| Formula | Space group | System | Method | Remark | net magnetic moment μ [μ_B/atom] | measured |
|---|---|---|---|---|---|---|
| Ru-Co compound Ru<sub>7</sub>Co | No. 47 | +2.4% biaxial strain in the (001) plane | DFT-PBEsol | - | 0.2 | - |
| Co-Cu-Al compound CoCuAl<sub>2</sub> | No. 123 | at 5 GPa | revPBE | - | 0.1 | - |
| VMo3S8 | P-6m2 | - | rev-vdW-DF2 | - | 0.1 | - |
| Co-Ni-Cu compound CoNiCu<sub>2</sub> | No. 99 | -3.6% biaxial strain in the (001) plane, other dimensions held | DFT-PBEsol | - | 0.5 | - |
| Co2Ni2SiGe | Pm | - | BLYP | - | 0.1 | - |
| titanium tribromide (TiBr<sub>3</sub>) | - | free-standing 2D crystal, -1.5% biaxial strain in its plane | DFT (LDA) | - | 0.2 | - |
| CaCu5-type Co<sub>5</sub>La | - | +0.75% biaxial strain in the (0001) plane | DFT-PBE | - | 1.1 | unstrained Co5La (CaCu5 type, P6/mmm): saturation moment per atom = 1.18 μB |
| LiNi2InF8 | I422 | - | mBJ | - | 0.3 | - |
| strontium manganese indium oxide (Sr<sub>2</sub>MnIn<sub>2</sub>O<sub>6</sub>) | No. 139 | - | DFT-r2SCAN | - | 0.0 | - |
| CuNiO2 | P2/m | on the lattice of MnNiO2 | DFT-PBE | - | 0.0 | - |
| NiSrK<sub>2</sub>N<sub>6</sub>O<sub>12</sub> | No. 202 | at 3 GPa | DFT-r2SCAN | - | 0.1 | - |
| Ru-Co-Ni compound RuCo<sub>4</sub>Ni<sub>2</sub> | No. 8 | +0.8% biaxial strain in the (010) plane | DFT-PBEsol | - | 1.1 | - |
| CoK<sub>2</sub>Si<sub>2</sub>O<sub>6</sub> | No. 20 | - | DFT-r2SCAN | - | 0.3 | - |
| Ba2FeNbO6 | P4/mmm | P4/mmm order with 33% unlike pairs | revTPSS | not the ground state | 0.4 | - |
| iron monoboride (FeB) | No. 62 | -1.5% biaxial strain in the (001) plane | DFT-PBEsol | - | 0.5 | unstrained FeB (Pnma): saturation moment per atom = 0.56 μB (extrapolated to 0 K) |
| B2 TiCo | Pm-3m | - | r²SCAN+rVV10 | - | 0.4 | - |
| tetragonal O6RuSnSr2 | P4/mmm | - | DFT-PBE | - | 0.2 | - |
| Co-Pt-Ni compound CoPt<sub>4</sub>Ni<sub>3</sub> | No. 99 | - | DFT (LDA) | - | 0.6 | - |
| lithium magnesium manganese oxide (Li<sub>2</sub>MgMn<sub>3</sub>O<sub>8</sub>) | No. 166 | +1.2% uniaxial strain along [0001] | DFT-PBEsol | - | 0.6 | Li2MgMn3O8 (P4332): net moment = 0.643 μB/atom (roughly, at 1.8 K, by magnetisation measurements, on a polycrystal) |
| manganese aluminum (MnAl) | No. 221 | - | DFT-PBE | - | 0.9 | - |
| bismuth cobalt fluoride (BiCo<sub>3</sub>F<sub>12</sub>) | No. 229 | - | DFT-r2SCAN | - | 0.3 | - |
| hcp cobalt | - | - | DFT (LDA) | - | 1.5 | saturation moment per atom = 1.71 μB (hexagonal, low temperature) |
| cadmium chromium sulfide thiospinel | - | spins ferromagnetic | rSCAN | - | 0.9 | CdCr2S4 (Fd-3m): saturation moment per atom = 0.8571 μB |
| Cu-Zr compound CuZr | No. 221 | - | DFT-PBE | doubtful | 0.0 | - |